Calculated properties

- Na<sub>2</sub>LiSc<sub>3</sub>S<sub>6</sub> (P2/m, no. 10): r²SCAN theoretical largest gap near E<sub>F</sub> 0.377 eV, theoretical energy gap between occupied and unoccupied states 0.377 eV
- SiGe (Cm), neutral Si-on-Ge antisite (site 3 of 5), 30-atom cell, Si-rich: AM05 (remark: doubtful: it includes the strain energy of another functional's geometry) ΔE<sub>f</sub> 0.02 eV
- 2H-silicon carbide (P6<sub>3</sub>mc, no. 186), (10-10) face, 10.7 Å film, hydrogen-capped: GGA-PBEsol surface formation energy with respect to the bulk and H<sub>2</sub> molecules 0.010 J m⁻²
- Ni<sub>4</sub>Pt<sub>2</sub>GeSi<sub>5</sub> (Pm, no. 6): SevenNet-0 (machine-learned potential) Voigt–Reuss–Hill shear modulus 20.90 GPa, E<sub>VRH</sub> 59.94 GPa, maximum zone-centre vibrational frequency of the computational cell 385.2 cm-1
- tantalum hemicarbide, (10-10)-cut slab, about 8 Å thick, with V for the outermost Ta: r²SCAN (remark: doubtful: differences from other cells or methods may come from unequal k-meshes, smearings or other settings) maximum spin magnetic moment on a single atom 1.294 Bohr magnetons
- Y<sub>3</sub>Ag<sub>2</sub> (P4/mbm, no. 127), (100) face, 12.5 Å film: RPBE electronic density of states near the Fermi level (within about 0.2 eV) 1.156 states/eV per atom
- Li<sub>2</sub>TaNbO<sub>6</sub> (R-3, no. 148), (11-20) face, 7.7 Å film: AM05 CBM depth below vacuum 4.10 eV
- B20 ruthenium monosilicide, (001) face, 9.5 Å film: LDA theoretical energy gap 0.00 eV; vs experiment: bulk RuSi (P213): band gap = 0.26 eV (electrical transport)
- Ag6InSn (P4/mmm), neutral In vacancy, 32-atom cell, from the pure elements: r²SCAN+D3(BJ) (remark: doubtful: it includes the strain energy of another functional's geometry) ΔE<sub>f</sub> 1.16 eV
- Ti<sub>2</sub>GeO<sub>6</sub> (C2, no. 5): rigid-ion Morse (force field) (remark: doubtful) Voigt–Reuss–Hill shear modulus 18.61 GPa, E<sub>VRH</sub> 52.48 GPa, maximum zone-centre vibrational frequency of the computational cell 1006 cm-1, GeO<sub>2</sub>–TiO<sub>2</sub> mixing energy (P3221 endmembers as reference) 1.006 meV atom⁻¹, Poisson's ratio (Hill) 0.410, longitudinal wave speed c<sub>L</sub> in a polycrystal 6.795 km s⁻¹
- Al<sub>2</sub>AsPO<sub>8</sub> (I-4, no. 82): LDA electron band mass 0.75 m_0
- ordered Cu<sub>3</sub>Sn<sub>0.5</sub>Ge<sub>0.5</sub> (Pmm2, no. 25): RPBE electronic density of states near the Fermi level (within about 0.4 eV) 0.266 states/eV per atom
- aluminum tantalate (I4<sub>1</sub>md, no. 109), (110) face, 9.2 Å film: LAK ionization potential (IP) 8.37 eV
- La3BiAl4O12 (Im-3m): GGA-PBEsol average volume per atom 10.7 Å³/atom
- MnFeP<sub>2</sub>S<sub>6</sub> (C2, no. 5), free-standing 2D crystal, 1 layer: rev-vdW-DF2 work function Φ 5.36 eV
- indium antimonide, (110) face, 9.4 Å film: GGA-PBE CBM depth below vacuum 3.87 eV; vs experiment: electron affinity = 4.59 eV (single crystal, (110) face, photoelectric threshold minus gap)